r2SCAN meta-GGA run on LiBiTe2 (space group R-3m) finished: electron effective mass m* = 0.19 m₀
MS0 run on Hf4RhAg (space group P4/mmm) finished: heat of formation = -0.4 eV/atom
HSEsol run on Sr2ScRuO6 (space group Fm-3m) (remark: not the ground state) finished: calculated band gap = 1.7 eV
DFT (PBEsol) run on Y3LiCu2 (space group P4/mmm) finished: electronic density of states near the Fermi level (within about 0.2 eV) = 0.715 states/eV per atom, VRH shear modulus G = 29.03 GPa, VRH-averaged elastic modulus E = 73.11 GPa, elastic constant C11 = 99.20 GPa, elastic constant C12 = 36.52 GPa, elastic constant C13 = 34.95 GPa
HSE06 hybrid DFT run on MgBeZn2Se4 (space group R3m), same cell size and shape as MgBeZn2S4 finished: lowest optical-branch frequency at the BZ center (negative for an imaginary mode) = 18.48 cm^-1
HSE06 hybrid DFT run on γ-silicon nitride (space group Fd-3m), uniaxial [001] strain of +1.6% finished: calculated min. direct gap = 4.624 eV [expt.: unstrained Si3N4 (cubic spinel, Fd-3m): band gap 4.8 eV (powder, soft X-ray absorption and emission spectroscopy)]
N12 run on CrHfAs2 (space group P-3m1) finished: cell volume per atom = 17 A^3/atom
GLLB-SC run on B5N4Sb (space group I-4) finished: calculated min. direct gap = 4.220 eV
GFN1-xTB (tight binding) run on ordered AlP0.5As0.25Sb0.25 (space group Pmm2) finished: lowest optical-branch frequency at the BZ center (negative for an imaginary mode) = 37.92 cm^-1
HSE06 hybrid DFT run on Pd4AuSn (space group C2/m), +1.5% axial strain along [001] at fixed cross-section finished: electronic density of states near the Fermi level (within about 0.2 eV) = 0.291 states/eV per atom, strain energy = 2.073 meV/atom, uniaxial normal stress (compression negative) = 2.737 GPa
r2SCAN meta-GGA run on Al2Ga2N2AsSb (space group Pmm2) finished: density ρ = 4.832 g/cm³, nearest-neighbor distance averaged over all atoms = 2.126 Å, unit-cell parameter a = 3.190 Å, unit cell dimension b = 8.258 Å, c lattice constant = 5.455 Å, average distance from Al to its 2 nearest neighbors = 1.846 Å
CHGNet 0.3.0 (machine-learned potential) run on YLuV2O8 (space group I-4m2) (remark: without LO-TO splitting) finished: maximum zone-center phonon frequency (no LO-TO splitting) = 849 cm^-1
PBEsol+SOC run on Cu2NiZrO4 (space group P2/m) finished: magnetic moment = 0.2 μ_B/atom
TPSS run on ScInAlN3 (space group P3m1) finished: electron effective mass m* = 0.53 m₀
r2SCAN+SOC run on Ag2TiCrS4 (space group P2/m) (remark: doubtful) finished: magnetic moment = 0.3 μ_B/atom
HSE06 hybrid DFT run on SrCo2Ge2 (space group I4/mmm) finished: lowest optical-branch frequency at the BZ center (negative for an imaginary mode) = 142.0 cm^-1
optB88-vdW run on LiAg2NbSe4 (space group P-42m) finished: m_h* (harmonic average over directions) = 0.767 m₀
r2SCAN+rVV10 run on GeBi2Te4 (space group R-3m), uniaxial [1-100] strain of -1.2% finished: strain energy = 0.879 meV/atom, uniaxial normal stress (compression negative) = -0.709 GPa
DFT (PBEsol) run on TiTaMnNi (space group F-43m), (001)-plane biaxial strain: -1% finished: cell volume per atom = 13 A^3/atom
SCAN+rVV10 run on CsTe (space group Pbam) finished: cell volume per atom = 44 A^3/atom
SevenNet-0 (machine-learned potential) run on Ga2Si2O7 (space group C2/m) finished: cell volume per atom = 11 A^3/atom
OFR2 run on MgTiRuIr (space group F-43m), (111)-plane biaxial strain: -1% finished: calculated band gap = 0.0 eV
r2SCAN+rVV10 run on WMoTe4 (space group R3m) finished: cell volume per atom = 26 A^3/atom
evGW@r2SCAN run on Sc2InN3 (space group P-3m1), -3.6% biaxial strain in the (0001) plane finished: calculated band gap = 2.1 eV